We ran AM05 on anti-rutile dititanium nitride and found that its volume is 12 Å³ per atom. In experiments on Ti2N (P42/mnm), the volume is 12.37 Å³/atom (diffraction).